Computed values

We ran r2SCAN meta-GGA on ZrLiNO (P-6m2) (remark: doubtful: two programs disagree under PBEsol) and found that its orientation-averaged phonon thermal conductivity at room temperature is 26.20 W/(m·K), its in-plane (⊥ c) lattice thermal conductivity at room temperature is 20.28 W/(m·K), its phonon thermal conductivity along the c-axis at room temperature is 38.03 W/(m·K) and its orientation-averaged phonon thermal conductivity at room temperature for isotopically pure material is 26.86 W/(m·K).
When Al₂GaAs₂Sb (I-4m2) (under an applied pressure of 1.5 GPa) is calculated with PET-OMat-S (machine-learned potential), the orientation-averaged phonon thermal conductivity at room temperature is 27.28 W/(m·K), the in-plane (⊥ c) lattice thermal conductivity at room temperature is 30.27 W/(m·K) and the orientation-averaged phonon thermal conductivity at room temperature for isotopically pure material is 27.66 W/(m·K).
We ran r2SCAN meta-GGA on RhNaSSe (R3m) and found that its orientation-averaged phonon thermal conductivity at room temperature is 6.793 W/(m·K), its in-plane (⊥ c) lattice thermal conductivity at room temperature is 9.359 W/(m·K) and its orientation-averaged phonon thermal conductivity at room temperature for isotopically pure material is 6.877 W/(m·K).
Experiment gives unstrained CdS (P63mc) a thermal conductivity of 20 W/(m K) (283 K, handbook value). Experiment gives unstrained CdS (greenockite, P63mc) a thermal conductivity of 14 W/(m K) (in the basal plane) and a thermal conductivity of 16 W/(m K) (along c). We ran r2SCAN meta-GGA on zinc-blende CdS (F-43m) (+1% biaxial strain in the (111) plane) and found that its orientation-averaged phonon thermal conductivity at room temperature is 16.59 W/(m·K), its in-plane (⊥ c) lattice thermal conductivity at room temperature is 16.74 W/(m·K), its phonon thermal conductivity along the c-axis at room temperature is 16.29 W/(m·K) and its orientation-averaged phonon thermal conductivity at room temperature for isotopically pure material is 17.52 W/(m·K).
We ran DFT (PBEsol) on CdSrO₂ (R-3m) (remark: doubtful) and found that its orientation-averaged phonon thermal conductivity at room temperature is 5.078 W/(m·K), its in-plane (⊥ c) lattice thermal conductivity at room temperature is 5.428 W/(m·K), its phonon thermal conductivity along the c-axis at room temperature is 4.377 W/(m·K) and its orientation-averaged phonon thermal conductivity at room temperature for isotopically pure material is 5.119 W/(m·K).
We ran PET-OMat-S (machine-learned potential) on ordered ZnSe₀.₅Te₀.₅ (Pmc2₁) (remark: doubtful) and found that its orientation-averaged phonon thermal conductivity at room temperature is 8.106 W/(m·K) and its orientation-averaged phonon thermal conductivity at room temperature for isotopically pure material is 8.382 W/(m·K).
We ran r2SCAN meta-GGA on Cu₃GaSc₂O₆ (C2/m) and found that its orientation-averaged phonon thermal conductivity at room temperature is 16.91 W/(m·K) and its orientation-averaged phonon thermal conductivity at room temperature for isotopically pure material is 17.10 W/(m·K).
When V₂LuLaO₈ (I-4m2) is calculated with r2SCAN meta-GGA, the orientation-averaged phonon thermal conductivity at room temperature is 4.120 W/(m·K), the in-plane (⊥ c) lattice thermal conductivity at room temperature is 3.920 W/(m·K), the phonon thermal conductivity along the c-axis at room temperature is 4.522 W/(m·K) and the orientation-averaged phonon thermal conductivity at room temperature for isotopically pure material is 4.123 W/(m·K).
We ran PET-OMAD-S (machine-learned potential) on Cd₂MgSe₃ (Cmc2₁) and found that its orientation-averaged phonon thermal conductivity at room temperature is 3.526 W/(m·K) and its orientation-averaged phonon thermal conductivity at room temperature for isotopically pure material is 3.581 W/(m·K).
When tetragonal MoBaO₄ is calculated with PET-OMat-S (machine-learned potential), the orientation-averaged phonon thermal conductivity at room temperature is 2.005 W/(m·K), the in-plane (⊥ c) lattice thermal conductivity at room temperature is 2.161 W/(m·K), the phonon thermal conductivity along the c-axis at room temperature is 1.693 W/(m·K) and the orientation-averaged phonon thermal conductivity at room temperature for isotopically pure material is 2.030 W/(m·K).
When Cs₂S (Fm-3m) is calculated with PET-OMat-S (machine-learned potential), the orientation-averaged phonon thermal conductivity at room temperature is 1.144 W/(m·K) and the orientation-averaged phonon thermal conductivity at room temperature for isotopically pure material is 1.144 W/(m·K).
When ordered GaAs₀.₇₅Sb₀.₂₅ (Amm2) is calculated with PET-MAD-S 1.6 (machine-learned potential), the orientation-averaged phonon thermal conductivity at room temperature is 24.61 W/(m·K) and the orientation-averaged phonon thermal conductivity at room temperature for isotopically pure material is 25.10 W/(m·K).
Experiment gives unstrained ZnO (P63mc) a thermal conductivity of 54 W/(m K) (300 K, handbook value) and a thermal conductivity of 54 W/(m K) (single crystal, along c, 300 K). Experiment gives unstrained ZnO (wurtzite, P63mc) a thermal conductivity of 60 W/(m K) (in the basal plane). We ran r2SCAN meta-GGA on rocksalt ZnO (uniaxial strain ε = -0.75% along [001]) and found that its orientation-averaged phonon thermal conductivity at room temperature is 11.28 W/(m·K), its in-plane (⊥ c) lattice thermal conductivity at room temperature is 11.30 W/(m·K), its phonon thermal conductivity along the c-axis at room temperature is 11.26 W/(m·K) and its orientation-averaged phonon thermal conductivity at room temperature for isotopically pure material is 11.45 W/(m·K).
We ran r2SCAN meta-GGA on LiBeAs (P63/mmc) and found that its orientation-averaged phonon thermal conductivity at room temperature is 4.471 W/(m·K), its in-plane (⊥ c) lattice thermal conductivity at room temperature is 5.901 W/(m·K) and its orientation-averaged phonon thermal conductivity at room temperature for isotopically pure material is 4.491 W/(m·K).
When ordered Ga₀.₅Al₀.₅N (R-3m) is calculated with r2SCAN meta-GGA (remark: doubtful), the orientation-averaged phonon thermal conductivity at room temperature is 20.40 W/(m·K), the in-plane (⊥ c) lattice thermal conductivity at room temperature is 20.12 W/(m·K), the phonon thermal conductivity along the c-axis at room temperature is 20.95 W/(m·K) and the orientation-averaged phonon thermal conductivity at room temperature for isotopically pure material is 20.56 W/(m·K).
Experimentally, NaBr (Fm-3m) has a thermal conductivity of 2.8 W/(m K) (300 K). When B1 NaBr is calculated with r2SCAN meta-GGA, the orientation-averaged phonon thermal conductivity at room temperature is 3.259 W/(m·K) and the orientation-averaged phonon thermal conductivity at room temperature for isotopically pure material is 3.283 W/(m·K).
Measurements on BeO (P63mc) find a thermal conductivity of 240 W/(m K) (substrate ceramic) and a thermal conductivity of 210 W/(m K) (300 K). Measurements on BeO (bromellite, P63mc) find a thermal conductivity of 370 W/(m K) (in the basal plane). We ran PET-MAD-S 1.6+D3(BJ) (machine-learned potential) on BeO (I4/m) and found that its orientation-averaged phonon thermal conductivity at room temperature is 111.2 W/(m·K), its in-plane (⊥ c) lattice thermal conductivity at room temperature is 90.50 W/(m·K), its phonon thermal conductivity along the c-axis at room temperature is 152.5 W/(m·K) and its orientation-averaged phonon thermal conductivity at room temperature for isotopically pure material is 111.6 W/(m·K).
In the lab, ZnS (cubic, F-43m) shows a thermal conductivity of 27 W/(m K) (single crystal, undoped). When zincblende ZnS (under +1.5% shear between [110] and [001]) is calculated with PET-OMAD-S (machine-learned potential), the orientation-averaged phonon thermal conductivity at room temperature is 41.27 W/(m·K) and the orientation-averaged phonon thermal conductivity at room temperature for isotopically pure material is 47.81 W/(m·K).
When LiYOS (P4/nmm) is calculated with r2SCAN meta-GGA, the orientation-averaged phonon thermal conductivity at room temperature is 9.862 W/(m·K), the in-plane (⊥ c) lattice thermal conductivity at room temperature is 13.00 W/(m·K) and the orientation-averaged phonon thermal conductivity at room temperature for isotopically pure material is 10.05 W/(m·K).
When stannite SnHgCu₂Se₄ (I-42m) is calculated with PET-OMAD-S+D3(BJ) (machine-learned potential), the orientation-averaged phonon thermal conductivity at room temperature is 1.272 W/(m·K), the in-plane (⊥ c) lattice thermal conductivity at room temperature is 1.433 W/(m·K), the phonon thermal conductivity along the c-axis at room temperature is 0.950 W/(m·K) and the orientation-averaged phonon thermal conductivity at room temperature for isotopically pure material is 1.278 W/(m·K).
When BeS (P4₂/mnm) is calculated with PET-MAD-S 1.6 (machine-learned potential), the orientation-averaged phonon thermal conductivity at room temperature is 75.42 W/(m·K), the in-plane (⊥ c) lattice thermal conductivity at room temperature is 60.70 W/(m·K), the phonon thermal conductivity along the c-axis at room temperature is 104.8 W/(m·K) and the orientation-averaged phonon thermal conductivity at room temperature for isotopically pure material is 79.38 W/(m·K).
Experimentally, unstrained AlN (P63mc) has a thermal conductivity of 180 W/(m K) (ceramic, sintered) and a thermal conductivity of 285 W/(m K) (295 K). Experimentally, unstrained AlN (wurtzite, P63mc) has a thermal conductivity of 2.85 W/(cm K), or 285 W/(m K) (300 K, highest measured value). We ran PET-OMAD-S (machine-learned potential) on AlN (-1.5% biaxial strain parallel to (11-20)) and found that its orientation-averaged phonon thermal conductivity at room temperature is 336.8 W/(m·K), its in-plane (⊥ c) lattice thermal conductivity at room temperature is 342.7 W/(m·K), its phonon thermal conductivity along the c-axis at room temperature is 325.0 W/(m·K) and its orientation-averaged phonon thermal conductivity at room temperature for isotopically pure material is 337.3 W/(m·K).
When AlGaCu₂O₄ (P-3m1) (under an applied pressure of 8 GPa) is calculated with PET-OMAD-S (machine-learned potential), the orientation-averaged phonon thermal conductivity at room temperature is 29.75 W/(m·K), the in-plane (⊥ c) lattice thermal conductivity at room temperature is 31.51 W/(m·K), the phonon thermal conductivity along the c-axis at room temperature is 26.22 W/(m·K) and the orientation-averaged phonon thermal conductivity at room temperature for isotopically pure material is 30.20 W/(m·K).
When LiO (P-62m) (uniaxial strain ε = +2% along [1-100]) is calculated with r2SCAN meta-GGA, the orientation-averaged phonon thermal conductivity at room temperature is 7.453 W/(m·K), the in-plane (⊥ c) lattice thermal conductivity at room temperature is 6.413 W/(m·K), the phonon thermal conductivity along the c-axis at room temperature is 9.532 W/(m·K) and the orientation-averaged phonon thermal conductivity at room temperature for isotopically pure material is 7.486 W/(m·K).
We ran DFT (PBEsol) on BiIn₄Sb₃ (P-43m) and found that its orientation-averaged phonon thermal conductivity at room temperature is 5.425 W/(m·K) and its orientation-averaged phonon thermal conductivity at room temperature for isotopically pure material is 5.433 W/(m·K).
When Al₂AuAgO₄ (P-6m2) (uniaxial strain ε = +3% along [0001]) is calculated with PET-OMat-S (machine-learned potential), the orientation-averaged phonon thermal conductivity at room temperature is 23.34 W/(m·K), the in-plane (⊥ c) lattice thermal conductivity at room temperature is 28.09 W/(m·K), the phonon thermal conductivity along the c-axis at room temperature is 13.83 W/(m·K) and the orientation-averaged phonon thermal conductivity at room temperature for isotopically pure material is 23.48 W/(m·K).
We ran PET-OMAD-S (machine-learned potential) on Al₅ScN₆ (P3m1) (+1.5% biaxial strain parallel to (0001)) and found that its orientation-averaged phonon thermal conductivity at room temperature is 93.74 W/(m·K), its in-plane (⊥ c) lattice thermal conductivity at room temperature is 116.6 W/(m·K), its phonon thermal conductivity along the c-axis at room temperature is 48.10 W/(m·K) and its orientation-averaged phonon thermal conductivity at room temperature for isotopically pure material is 93.82 W/(m·K).
Experimentally, unstrained Si (Fd-3m) has a thermal conductivity of 144 W/(m K) (295 K). Experimentally, unstrained Si (diamond, Fd-3m) has a thermal conductivity of 1.57 W/(cm K) and a thermal conductivity of 1.5 W/(cm K). When hexagonal diamond Si (P6₃/mmc) (+3% biaxial strain parallel to (10-10)) is calculated with PET-OMAD-S (machine-learned potential), the orientation-averaged phonon thermal conductivity at room temperature is 84.16 W/(m·K), the in-plane (⊥ c) lattice thermal conductivity at room temperature is 85.64 W/(m·K), the phonon thermal conductivity along the c-axis at room temperature is 81.20 W/(m·K) and the orientation-averaged phonon thermal conductivity at room temperature for isotopically pure material is 88.30 W/(m·K).
We ran PET-MAD-S 1.6 (machine-learned potential) on ScInAl2N4 (P-4m2) (+2.4% biaxial strain in the (100) plane) and found that its orientation-averaged phonon thermal conductivity at room temperature is 62.57 W/(m·K), its in-plane (⊥ c) lattice thermal conductivity at room temperature is 78.92 W/(m·K), its phonon thermal conductivity along the c-axis at room temperature is 29.88 W/(m·K) and its orientation-averaged phonon thermal conductivity at room temperature for isotopically pure material is 62.80 W/(m·K).
When PbSi₃ (P-4m2) is calculated with PET-OMAD-S (machine-learned potential) (remark: metallic, and in good metals electrons carry most of the heat; the lattice part leaves out scattering by electrons, so may be too high), the orientation-averaged phonon thermal conductivity at room temperature is 26.50 W/(m·K), the in-plane (⊥ c) lattice thermal conductivity at room temperature is 29.59 W/(m·K), the phonon thermal conductivity along the c-axis at room temperature is 20.33 W/(m·K) and the orientation-averaged phonon thermal conductivity at room temperature for isotopically pure material is 26.99 W/(m·K).
When MgSe (P42/mnm) is calculated with PET-MAD-S 1.6 (machine-learned potential), the orientation-averaged phonon thermal conductivity at room temperature is 9.537 W/(m·K), the in-plane (⊥ c) lattice thermal conductivity at room temperature is 8.476 W/(m·K), the phonon thermal conductivity along the c-axis at room temperature is 11.66 W/(m·K) and the orientation-averaged phonon thermal conductivity at room temperature for isotopically pure material is 9.984 W/(m·K).
Experimentally, GaN (P63mc) has a thermal conductivity of 2.2 W/(cm K) (n-type), a thermal conductivity of 2 W/(cm K), or 200 W/(m K) (single crystal, 1e+18 carriers per cm³, in the basal plane, 298 K, n-type, laser flash) and a thermal conductivity of 2 W/(cm K) (single crystal, 1e+18 carriers per cm³, along c, 298 K, n-type, laser flash). We ran PET-OMAD-S (machine-learned potential) on GaN and found that its orientation-averaged phonon thermal conductivity at room temperature is 209.5 W/(m·K), its in-plane (⊥ c) lattice thermal conductivity at room temperature is 212.4 W/(m·K), its phonon thermal conductivity along the c-axis at room temperature is 203.7 W/(m·K) and its orientation-averaged phonon thermal conductivity at room temperature for isotopically pure material is 276.9 W/(m·K).